a study of an altermagnet's splitting in HSE06 (with r2SCAN+U's k-mesh correction) predicts that Ni2(AsO4)F (I41/amd) has a HSE06-calculated average altermagnetic (AM) splitting of opposite-spin bands of 0.074 eV.

the Bethe-Salpeter equation (on r2SCAN's bands) predicts that quartz (silica) (P3_221, #154) has a lowest singlet exciton binding energy from the Bethe–Salpeter equation of 1.245 eV, a splitting between the lowest singlet and the lowest bright exciton of 1063 meV and an E(S1) − E(T1) of 236.6 meV. As measured, SiO2 (P3221) has an exciton binding energy of 0.6 eV (α-quartz, single crystal, approximate, absorption edge minus first exciton peak).

DFT (r2SCAN) predicts that Na2Mn(SO4)F2 (C2/c) has a heat of formation of -2.22 eV atom⁻¹.

DFT (r2SCAN) predicts that ThCr2B6 (Immm, #71) has a heat of formation of -0.56 eV atom⁻¹.

r2SCAN+U predicts that coffinite (uranium(IV) silicate) has a cell volume per atom of 12.8 Å³/atom. As measured, it has a volume of 12.77 Å³/atom (diffraction).

DFT (r2SCAN) gives Mg3BiN (Pm-3m) a density of 5.79 g/cm^3, a formation energy with respect to competing phases of -12 meV per atom and an energy of cohesion of 3.08 eV atom⁻¹.

DFT (r2SCAN) gives half-Heusler ScPtBi a density of 10.92 g/cm^3, a formation energy with respect to competing phases of -176 meV per atom, an energy of cohesion of 5.06 eV atom⁻¹ and a N(EF) of 0.008 per eV per atom.

HSEsol predicts that Ba2AgSb (Fm-3m) has a cell volume per atom of 34.8 Å³/atom.

DFT (r2SCAN) predicts that CsNa2 (I4/mcm, #140) has a density of 1.57 g/cm^3, a formation energy with respect to competing phases of 42 meV per atom, an energy of cohesion of 0.90 eV atom⁻¹ and a N(EF) of 0.60 per eV per atom.

DFT (PBE) predicts that cubic Laves phase PuPt2 has a cell volume per atom of 19.2 Å³/atom. As measured, PuPt2 (Fd-3m) has a volume of 18.53 Å³/atom (diffraction).

DFT (PBE) predicts that chromium diselenide (CrSe2) (I-42d, #122) has a net magnetic moment μ of 0.67 μ_B/atom.

DFT (r2SCAN) gives Sr2Ir2CuSi3 (Amm2, #38) a cell volume per atom of 18.9 Å³/atom.

DFT (r2SCAN) gives CaNiSi (Imm2, #44) a cell volume per atom of 17.2 Å³/atom.

r2SCAN linear response, mean field gives SrOs2O6 (R32, #155) a mean-field Néel temperature T_N from linear-response theory of 1029 K.

DFT (r2SCAN) gives MgNbVB6 (P-6m2, #187) a net magnetic moment μ of 0.00 μ_B/atom.

r2SCAN+U gives NiMn(BO3)F (Pna2_1, #33) a largest atom-resolved magnetic moment of 4.20 μB, a Js of 0.00 T and a ferromagnetic stabilization energy relative to the lowest competing magnetic order of -18 meV per magnetic atom.